Task: estimate the DFT-PBEsol result for VMn3Ga2C2 (space group P3m1).
Answer: cell volume per atom 10.9 Å³/atom

Q: What does DFT (r2SCAN) give for CsSiO6I (space group P312, trigonal) (remark: doubtful)?
A: The orientationally averaged effective hole mass (harmonic average) is 2.816 mₑ.

Q: What does HISS give for TiMoN2 (space group Amm2, orthorhombic) (at the lattice parameters of WMoN2)?
A: The calculated energy band gap is 0.00 eV.

Q: What does hybrid DFT (HSE06) give for Zr3Mn3Co3Si2Ge (space group Imm2) (remark: doubtful: it includes the strain energy of another functional's geometry)?
A: The E_mix (ref. ZrMnCoGe and ZrMnCoSi, both F-43m) is 0.729 meV per atom.

Task: estimate the rVV10+SOC result for L10 AuCu (space group P4/mmm) (+1% uniaxial strain along [110]).
Answer: cell volume per atom 15.3 Å³/atom
In experiments on unstrained AuCu (P4/mmm), the volume is 14.39 Å³/atom (diffraction).

Q: What does DFT-PBEsol give for Ba2Zn (space group I4/mcm)?
A: The cell volume per atom is 40.2 Å³/atom.

Q: What does hybrid DFT (HSE06) give for η-Mn3N2 (space group I4/mmm, tetragonal) (under biaxial strain of +1.5% in the (001) plane)?
A: The magnetic moment is 0.00 μB/atom.

Task: estimate the DFT (LDA) result for Nb3Zn (space group Pm-3m) (on the lattice of Zr3Zn).
Answer: density of electronic states g(E) within roughly 0.2 eV on either side of the Fermi level 1.462 states/eV per atom and Fermi-surface average of v_F 3.048 10⁵ m/s

Q: What does DFT (LDA) give for Sn3S5Se (space group R3, rhombohedral)?
A: The single-crystal elastic constant C13 is 20.62 GPa, the single-crystal elastic constant C33 is 33.47 GPa, the single-crystal elastic constant C44 is 13.31 GPa and the ν_VRH is 0.247.

Q: What does rVV10 give for Cd2Zn3Te5 (space group I-4m2, tetragonal)?
A: The formation energy from the elements is -0.40 eV atom⁻¹.

Task: estimate the MACE-MPA-0 (machine-learned potential) result for V4Mo3 (space group R-3m, rhombohedral).
Answer: cell volume per atom 14.4 Å³/atom

Q: What does DFT-PBEsol give for CsRb3K2As2 (space group P3m1, trigonal) (+1% axial strain in the [0001] direction)?
A: The cell volume per atom is 40.6 Å³/atom.

Task: estimate the HLE16 result for MnAlPb (space group Pnma, orthorhombic).
Answer: magnetic moment 1.23 μB/atom

Task: estimate the hybrid DFT (HSE06) result for BaAuIn3 (space group I4mm, tetragonal) (under biaxial strain of +2% in the (110) plane).
Answer: cell volume per atom 28.6 Å³/atom

Task: estimate the LAK result for In2NP (space group P3m1) (-0.75% biaxial strain in the (0001) plane).
Answer: E_strained − E_unstrained 1.485 meV per atom and average in-plane normal stress (+ tensile, − compressive) -1.289 GPa

Task: estimate the r2SCAN+rVV10 result for Tl2MnSnS4 (space group I-42m, tetragonal) (remark: doubtful: it includes the strain energy of another functional's geometry).
Answer: formation energy from the elements -0.71 eV atom⁻¹

Task: estimate the hybrid DFT (HSE06) result for YCuGa2Al4 (space group P4/mmm, tetragonal) (remark: doubtful: it includes the strain energy of another functional's geometry).
Answer: formation energy from the elements -0.35 eV atom⁻¹

Task: estimate the BEEF-vdW result for Ba2PdGe (space group R3m, rhombohedral).
Answer: cell volume per atom 40.4 Å³/atom

Task: estimate the MN15 result for InGaBP3 (space group P3m1, trigonal) (under biaxial strain of -1% in the (0001) plane).
Answer: calculated energy band gap 2.55 eV

Task: estimate the r2SCAN+D3(BJ)-ATM result for CsTaO3 (space group Pm-3m, cubic).
Answer: cell volume per atom 13.8 Å³/atom

Task: estimate the PET-OMat-S (machine-learned potential) result for TiV4Mo3 (space group P4/mmm, tetragonal).
Answer: bulk modulus K 188 GPa

Task: estimate the DFT (r2SCAN) result for Cs3SeO4H (space group P-43m).
Answer: electron band mass 0.61 mₑ

Q: What does DFT-PBEsol give for AlInGa2O4F4 (space group Amm2, orthorhombic) (remark: doubtful)?
A: The orientationally averaged effective hole mass (harmonic average) is 2.993 mₑ.

Task: estimate the DFT-PBEsol result for Ca4Sc6O13 (space group I-43m, cubic).
Answer: polycrystalline shear modulus in the Voigt-Reuss-Hill approximation 20.26 GPa, Hill Young's modulus E_H 55.87 GPa, single-crystal elastic constant C11 100.3 GPa, single-crystal elastic constant C12 65.00 GPa and single-crystal elastic constant C44 22.22 GPa

Task: estimate the PET-MAD-S 1.6 (machine-learned potential) result for GaNbO4 (space group Cmcm, orthorhombic).
Answer: cell volume per atom 12.5 Å³/atom
Experimentally, GaNbO4 (C2) has a volume of 12.59 Å³/atom (diffraction).

Q: What does DFT (r2SCAN) give for CoCu2In (space group P4/mmm, tetragonal) (remark: doubtful: the run may have ended in a false, metastable or unconverged electronic or spin state)?
A: The formation energy from the elements is 0.17 eV atom⁻¹.

Task: estimate the DFT (r2SCAN) result for SnZnO2 (space group I41/amd).
Answer: calculated energy band gap 0.27 eV

Q: What does DFT (r2SCAN) give for B3AlP3As (space group Pmm2)?
A: The formation energy from the elements is -0.28 eV atom⁻¹.

Q: What does DFT-PBEsol give for Mg5S3Se2 (space group Cm, monoclinic)?
A: The largest normal-mode wavenumber at the simulation cell's Brillouin-zone center is 359.0 cm-1.

Task: estimate the hybrid DFT (HSE06) result for W3Mo2C5 (space group P-6m2, hexagonal).
Answer: calculated energy band gap 0.00 eV

Task: estimate the TPSS result for Na2TiTeO6 (space group R-3) (remark: doubtful: it includes the strain energy of another functional's geometry).
Answer: formation energy from the elements -1.93 eV atom⁻¹

Task: estimate the PET-OMat-S (machine-learned potential) result for PbZrO3 (space group P21/m, monoclinic) (at 4 gigapascals).
Answer: cell volume per atom 13.8 Å³/atom
As measured, PbZrO3 (Pbam) at ambient pressure has a volume of 14.27 Å³/atom (100 K, diffraction).